Calculated properties

When In3BN2P2 in P3m1 is calculated with SevenNet-l3i5 (machine-learned potential), the volume is 17.3 A^3/atom.

We ran HSE06+D3(BJ) on AgSbS16F6 in C2/c (under an applied pressure of 2 GPa) and found that its volume is 19.1 A^3/atom. Experimentally, AgSbS16F6 (C2/c) at ambient pressure has a volume of 21.92 Å³/atom (diffraction).

We ran r2SCAN+D3(BJ) on C6H13ClN2 in Cmc21 (at 3 GPa) and found that its volume is 7.0 A^3/atom. Experiment gives C6H13ClN2 (Cmc21) at ambient pressure a volume of 8.63 Å³/atom (295 K, diffraction).

When Nb10V in C2/m is calculated with PBEsol, the volume is 17.1 A^3/atom.

We ran LDA on SbNO in I2_12_12_1 (remark: doubtful: it relaxed to a cell whose proportions differ from the given one's by over 8%) and found that its volume is 19.1 A^3/atom.

When BiIn2TiTe6 in Cm is calculated with r2SCAN+D3(BJ), the volume is 31.3 A^3/atom.

We ran SevenNet-0 (machine-learned potential) on K2BaPtO4 in I-4m2 (+2% biaxial strain in the (001) plane) and found that its volume is 19.2 A^3/atom.

When nickel (Ni) (-0.75% uniaxial deformation along [111]) is calculated with vdW-DF-cx, the volume is 10.5 A^3/atom. When unstrained Ni (Fm-3m) is measured, the volume is 10.94 Å³/atom (293 K, diffraction).

When SrBaZrVO6 in F-43m is calculated with MACE-MPA-0 (machine-learned potential), the volume is 13.7 A^3/atom.

When PbCd3Se3Te in Pmm2 is calculated with r2SCAN, the volume is 33.0 A^3/atom.

We ran MACE-MPA-0 (machine-learned potential) on Hf3Ta4TiSi4 in Amm2 (+2% biaxial strain in the (001) plane) and found that its volume is 17.4 A^3/atom.

We ran HSE12s on Ag4InGa in Cmcm (-1.5% biaxial strain in the (100) plane) and found that its volume is 18.2 A^3/atom.

When NiAgPd2In2 in P3m1 is calculated with PBEsol, the volume is 15.9 A^3/atom.

We ran PBEsol on Ti2CoPd3Ge3 in Amm2 and found that its volume is 14.8 A^3/atom.

When Rb3K2AuSb2 in R-3m is calculated with HSE06, the volume is 39.4 A^3/atom.

We ran r2SCAN+D3(BJ)-ATM on C6H11NSe5 in P1 (under an applied pressure of 8 GPa) and found that its volume is 9.9 A^3/atom.

When Fe4IrGa5 in P4/mmm is calculated with PBEsol, the volume is 12.1 A^3/atom.

When Fe2Pt in P-3m1 is calculated with r2SCAN, the volume is 13.4 A^3/atom.

When Rh5TlAl4 in P4/mmm is calculated with HSE03, the volume is 14.0 A^3/atom.

When Ag2Sn3GeTe6 in C2/m is calculated with PET-OMAD-S (machine-learned potential), the volume is 27.1 A^3/atom.

When SbGaN2 in P3m1 (under an applied pressure of 3 GPa) is calculated with r2SCAN, the volume is 15.3 A^3/atom.

We ran CHGNet 0.3.0 (machine-learned potential) on BaFePtP2 in F222 and found that its volume is 20.0 A^3/atom.

When W5Co in Cmmm (-1.5% uniaxial strain along [100]) is calculated with HSE06 (remark: doubtful), the volume is 15.1 A^3/atom.

We ran WC on zinc-blende beryllium selenide ((111) biaxial strain, ε = -2%) and found that its volume is 16.4 A^3/atom.

When Zr2NbFe2 in Immm is calculated with BEEF-vdW, the volume is 17.1 A^3/atom.

We ran PBEsol on NbAg in P4/mmm and found that its volume is 16.8 A^3/atom.

When Ag9Li in P4/m is calculated with SevenNet-0 (machine-learned potential), the volume is 17.7 A^3/atom.

We ran HISS on GdZnSi in P-6m2 and found that its volume is 20.1 A^3/atom.

We ran SevenNet-0+D3(BJ) (machine-learned potential) on LaLu2TaO7 in Cmcm (+1.5% biaxial strain in the (001) plane) and found that its volume is 13.5 A^3/atom.

When Fe6AlSi in P4/mmm is calculated with PET-OMat-S (machine-learned potential), the volume is 11.8 A^3/atom.

We ran PBEsol on ZnS in P63mc (+1.2% uniaxial strain along [11-20]) and found that its volume is 19.3 A^3/atom. Measurements on unstrained ZnS (4-layer polytype, P63mc) find a volume of 19.81 Å³/atom (diffraction).

When Pd4Au2Ag3 in C2/m is calculated with HSE06, the volume is 16.4 A^3/atom.